DFT results

| crystal | space group | functional | result | expt. |
|---|---|---|---|---|
| BaGeN2 | Cmce | r2SCAN+rVV10 | density 6.03 g cm⁻³; energy above the lowest-energy combination of other phases -93 meV/atom; atomisation energy per atom 4.73 eV/atom | - |
| MgSiO3 | Pna21 | r2SCAN0 | average volume per atom 10.3 Å3/atom | MgSiO3 (Pbca): volume = 10.41 Å³/atom (diffraction) |
| Sr2Ni3O8 | C2/m | r2SCAN+rVV10 | magnetic moment per atom 0.00 μB per atom | - |
| Cr5 Te8 Tl1 | C2/m | r2SCAN+rVV10 | largest atomic magnetic moment 3.22 μB; saturation magnetisation μ_0M_s 0.47 T; abs(P(EF)) 98 %; E(lowest non-FM order) − E(FM) 16 meV per magnetic atom | - |
| H6 Li2 Mn1 O6 | R3 | the learned potential PET-OMATPES, at its own relaxed structure and not DFT's | MLIP-relaxed volume 6.92 Å3/atom; MLIP formation energy (MLIP-relaxed structures) -1.481 eV/atom; energy relative to competing phases from a machine-learning potential at its own optimized geometries 48 meV/atom | - |
| B2 C3 Mo4 | P6_3/mmc | r²SCAN | density 8.09 g cm⁻³; energy above the lowest-energy combination of other phases 83 meV/atom; atomisation energy per atom 6.64 eV/atom; D(EF) 0.18 per eV per atom | - |
| Fe2Mo3O12 | R32 | r2SCAN+U | density 3.44 g cm⁻³ | - |
| Li1 Rh1 Se2 | R3m | PBEsol, harmonic | softest optical mode frequency at q = 0 in GGA-PBEsol (negative if unstable) 153 1/cm; ω_max(Γ) (PBEsol, no NAC) 393 1/cm; lowest phonon frequency at cell-doubling q-points (PBEsol, negative if imaginary) 9 1/cm; most negative imaginary-mode wavenumber calculated with the PBEsol functional (0 if none) 0 1/cm; PBEsol highest phonon frequency ω_max 436 1/cm; centroid of the PBEsol phonon density of states 203 1/cm | - |